When ZrPtSi2 [Pmn21] is calculated with MACE-MPA-0 (machine-learned potential), the frequency of the lowest Γ-point optical mode (negative values denote imaginary frequencies) is 50.56 cm-1.
We ran SCAN on MgInAlO4 [Imma, orthorhombic] and found that its computed largest gap near EF is 3.318 eV and its computed gap between the highest occupied and lowest unoccupied levels is 3.318 eV.
We ran PBE+D3(BJ) on a sheet of HfZrS4 [C2/m] (2 layers) and found that its computed band gap Eg is 1.03 eV.
When Bi4PO4Cl [C2/m, monoclinic] is calculated with MACE-MPA-0+D3(BJ) (machine-learned potential), the Hill shear modulus is 23.62 GPa and the Young's modulus E in the Hill approximation is 62.26 GPa.
When the (001) surface of EuTe [Fm-3m] (9.6 Å film) is calculated with PET-OMat-S (machine-learned potential), the surface energy is 0.30 J m-2.
When a neutral S interstitial in NbPtSSe3 [P3m1] (24-atom cell, from the pure elements) is calculated with r2SCAN (remark: doubtful: it includes the strain energy of another functional's geometry), the defect formation energy is 1.73 eV.
When the ordered Sn0.5Si0.5O2(010) surface [P21/c, monoclinic] (thickness t = 6.8 Å) is calculated with PBEsol, the computed smallest direct gap is 2.056 eV.
We ran MACE-MPA-0 (machine-learned potential) on a neutral Zr vacancy (4-fold site) in HfZr2SiO8 [I-4, tetragonal] (24-atom host supercell, chemical potentials taken from the elemental phases) and found that its defect formation energy is 15.01 eV.
We ran PBE+D4 on the Al5InSb6(10-10) surface [P31m, trigonal] (thickness t = 19.6 Å) and found that its E_vac − E_CBM is 3.88 eV.
We ran LDA on S incorporated on the Sb sublattice in In3P2Sb [P3m1, trigonal] (+2% biaxial strain in the (0001) plane (cubic {111}), 1 in 4 substituted) (remark: doubtful: it includes the strain energy of another functional's geometry) and found that its substitution energy E_sub is -0.77 eV.
We ran PBEsol+D3(BJ) on the CsBaI3(010) surface [Pnma, orthorhombic] (thickness t = 10.5 Å) and found that its E_vac − E_CBM is 2.24 eV.
We ran PBEsol on Lu4O3S3 [Pm, monoclinic] (remark: doubtful) and found that its directionally averaged hole effective mass (harmonic mean) is 0.922 m₀.
When an isolated sheet of orthorhombic AgF2 (N = 2 layers) is calculated with LDA, the vacuum work function is 7.33 eV.
In experiments on GaN (P63mc), the longitudinal speed of sound is 7.8 km/s (from the single-crystal elastic constants) and the transverse speed of sound is 4.444 km/s (single crystal, average of measured single-crystal elastic constants). In experiments on GaN (wurtzite, P63mc), the Debye temperature is 600 K. We ran r2SCAN on zinc-blende GaN and found that its isotropic aggregate VP is 7.511 km s⁻¹, its polycrystalline shear wave velocity is 4.271 km s⁻¹ and its Debye temperature from elastic constants is 627.2 K.
When the wolframite-type ScTaO4(010) surface [P2/c, monoclinic] (thickness t = 11.4 Å) is calculated with HSEsol, the valence band maximum below the vacuum level is 8.16 eV.
Measurements on Si3N4 (phase not stated) find a mean surface energy of 1.8 J/m² (clean powder). We ran PET-OMat-S+D3(BJ) (machine-learned potential) on the (0001) surface of beta-Si3N4 [P63/m] (7.3 Å film) and found that its surface energy is 3.12 J m-2.
We ran MACE-MPA-0 (machine-learned potential) on the In2AlSb3(11-20) surface [P3m1, trigonal] (thickness t = 9.1 Å) and found that its surface energy is 0.41 J m-2.
When γ-TiAl [P4/mmm] is calculated with vdW-DF-cx, the density of states N(E) averaged over approximately EF ± 0.4 eV is 0.884 states/eV per atom.
We ran r2SCAN on Ge2PBr [Pmn21, orthorhombic] and found that its computed smallest direct gap is 1.369 eV.
We ran vdW-DF-cx on an isolated sheet of ZrTiSeS5 [Pm, monoclinic] (N = 2 layers) (remark: doubtful) and found that its E_vac − E_CBM is 5.61 eV.
We ran HSE06 on the Sc2TaNbO8(010) surface [Cmmm, orthorhombic] (thickness t = 10.4 Å) and found that its computed band gap Eg is 3.44 eV.
We ran PBE+D3 on a neutral N interstitial in SD-Li2PNO2 (48-atom simulation cell) and found that its total magnetic moment per cell is 1 μB and its largest local magnetic moment (spin contribution) is 0.352 μB.
We ran PBEsol on the MoP(11-20) surface [P-6m2, hexagonal] (thickness t = 4.9 Å) and found that its vacuum work function is 4.81 eV.
When neutral interstitial Li in ordered Ge0.8125Si0.1875 [Cm, monoclinic] (32-atom host supercell, Ge-rich regime) is calculated with PET-OMAD-S (machine-learned potential), the defect formation energy is -0.10 eV.
When the (11-20) surface of Cd2SeTe [P3m1] (4.5 Å film) is calculated with PBE, the surface energy is 0.15 J m-2.
We ran PBEsol on the RbMnSb(100) surface [P4/nmm, tetragonal] (thickness t = 9.2 Å) (remark: not the ground state) and found that its magnetic moment per atom is 1.30 μB per atom.
We ran r2SCAN on the MgCd2C3N6(010) surface [C2/m, monoclinic] (thickness t = 5.2 Å) and found that its valence band maximum below the vacuum level is 5.14 eV.
When Na2Au [I4/mcm, tetragonal] is calculated with PBEsol (remark: doubtful: it includes the strain energy of another functional's geometry), the heat of formation is -0.21 eV atom⁻¹.
When the Ba2S3(110) surface [I41md, tetragonal] (thickness t = 8.6 Å) is calculated with HSE06, the valence band maximum below the vacuum level is 4.74 eV.
When MnTaO4 [C2/m, monoclinic] is calculated with PBE, the largest local magnetic moment (spin contribution) is 3.619 μB.
We ran PBE on Cs2LiSbI4Br2 [Pm] and found that its heat of formation is -1.19 eV atom⁻¹.
When the FeB-type LaSi(010) surface (thickness t = 7.9 Å) is calculated with PBE+D3(BJ), the density of states N(E) averaged over approximately EF ± 0.2 eV is 0.763 states/eV per atom.